DFT results

With HSE06, we obtain for rocksalt SrS a calculated minimum direct band gap of 3.97 eV and a calculated energy gap including spin-orbit interaction of 3.40 eV. Measurements on it find a smallest direct gap of 4.83 eV (NaCl structure, 2 K, at X) and a band gap of 4.32 eV (an indirect gap, at an unstated temperature).
Calculations on TcH₃C₂O₂Cl₂ (space group P1̄) with HSE06 yield a calculated minimum direct band gap of 2.96 eV.
Calculations on Na3As (space group Fm-3m) with HSE06 yield a calculated minimum direct band gap of 0.87 eV and a calculated energy gap including spin-orbit interaction of 0.80 eV.
With r²SCAN, we obtain for TaLaN₃ (space group C2/m) a calculated minimum direct band gap of 1.39 eV and a calculated energy gap including spin-orbit interaction of 1.16 eV.